According to LDA, Cu2WSe4 (space group P-42m, #111) has a cell volume per atom of 22.5 Å³ per atom.
According to PBEsol, Y3NiGa3Sn2 (space group P-62m) has a cell volume per atom of 20.9 Å³ per atom.
According to GAM, In4Bi3Sb (space group P-43m) has a cell volume per atom of 42.5 Å³ per atom.
At the SevenNet-0 (machine-learned potential) level, Ni6MnFe5 (space group Cm, #8) shows a cell volume per atom of 11.1 Å³ per atom.
According to r2SCAN+rVV10, PdNb2Te4Se2 (space group Cm, #8) has a cell volume per atom of 25.6 Å³ per atom.
According to PBEsol, Na4In3RhSe8 (space group R-3m, #166) has a cell volume per atom of 22.9 Å³ per atom.
According to PET-OMat-S (machine-learned potential), Pb3SnSSe3 (space group Cm, #8) has a cell volume per atom of 28.9 Å³ per atom.
At the SevenNet-0+D3(BJ) (machine-learned potential) level, Cd2HgO3 (space group Cc, #9) shows a cell volume per atom of 14.1 Å³ per atom.
At the PBEsol level, Fe2CoNi4 (space group R3m, #160) shows a cell volume per atom of 10.6 Å³ per atom.
According to r²SCAN, CsBH4 (space group F-43m, #216) has a cell volume per atom of 16.5 Å³ per atom.
At the PET-OMat-S (machine-learned potential) level, KLiO (space group Cmce) shows a cell volume per atom of 15.3 Å³ per atom.
According to MACE-MPA-0 (machine-learned potential), RbNa2SbO4 (space group I222, #23) has a cell volume per atom of 17.9 Å³ per atom.
According to PBEsol, Au5Ga2Pb2 (space group C2/m) has a cell volume per atom of 20.7 Å³ per atom.
According to PET-MAD-S 1.6 (machine-learned potential), BaAg4Zn4 (space group I4/m, #87) has a cell volume per atom of 21.1 Å³ per atom.
According to r²SCAN, Ca2GaSi (space group Amm2) has a cell volume per atom of 25.0 Å³ per atom.
According to HSE06, Fr2NbSeBr5 (space group I4mm, #107) has a cell volume per atom of 38.6 Å³ per atom.
At the mBEEF level, MgCdS2 (space group Cm) shows a cell volume per atom of 24.1 Å³ per atom.
According to rev-vdW-DF2, Sc4TeSe3Cl4 (space group Fmm2, #42) has a cell volume per atom of 25.6 Å³ per atom.
According to PET-OMat-S (machine-learned potential), Ru4CoNi2 (space group Fmm2, #42) has a cell volume per atom of 12.5 Å³ per atom.
According to HSE06, Hf3Zr2TiAg6 (space group Cmm2, #35) has a cell volume per atom of 19.3 Å³ per atom.
According to PBEsol, Ba5Ta3NbO15 (space group P3m1) has a cell volume per atom of 14.1 Å³ per atom.
According to MACE-MPA-0 (machine-learned potential), FeB (space group I41/amd) has a cell volume per atom of 7.8 Å³ per atom. Experimentally, FeB (Pnma) has a volume of 8.23 Å³/atom (300 K, diffraction).
According to PBEsol, LaLuO3 (space group P3m1, #156) has a cell volume per atom of 14.3 Å³ per atom.
According to PBEsol, Mn3Fe6Co4Ni2 (space group P-1, #2) (remark: doubtful) has a cell volume per atom of 10.3 Å³ per atom.
At the HSE06 level, Cd2Ga8Sb8TeS (space group Pm, #6) shows a cell volume per atom of 29.1 Å³ per atom.
At the r2SCAN+SOC level, V5Ir (space group Cmmm, #65) shows a cell volume per atom of 13.2 Å³ per atom.
According to r²SCAN, cubic antiperovskite Sr3SnO has a cell volume per atom of 27.4 Å³ per atom.
According to MACE-MPA-0 (machine-learned potential), Ag2Zn4AlGaO8 (space group Amm2, #38) has a cell volume per atom of 12.9 Å³ per atom.
According to r²SCAN, CaCuSb (space group P6_3/mmc, #194) has a cell volume per atom of 23.4 Å³ per atom. Experimentally, CaCuSb (P63/mmc) has a volume of 23.29 Å³/atom (diffraction).
According to r2SCAN+D3(BJ), Hf2TiTe6 (space group R-3, #148) has a cell volume per atom of 29.6 Å³ per atom.
At the GFN1-xTB (tight binding) level, nantokite (CuCl) shows a cell volume per atom of 20.9 Å³ per atom. Experiment gives CuCl (F-43m) a volume of 19.90 Å³/atom (diffraction).
According to EAM (force field), CuAg3Al3 (space group R3) has a cell volume per atom of 16.1 Å³ per atom.